rVV10 run on C4H4S2 (P21) finished: cell volume per atom = 13.8 Å3/atom
GFN1-xTB (tight binding) run on silicon carbide (SiC) (No. 156), [1-100] axis strained uniaxially by +2% finished: cell volume per atom = 11.4 Å3/atom [experiment: unstrained SiC (R3m): volume = 10.36 Å³/atom (diffraction)]
r²SCAN run on ordered Hg0.375Zn0.625S0.875Se0.125 (No. 156) finished: cell volume per atom = 22.3 Å3/atom
r2SCAN+rVV10 run on Zr3S5Se (R3) finished: cell volume per atom = 23.4 Å3/atom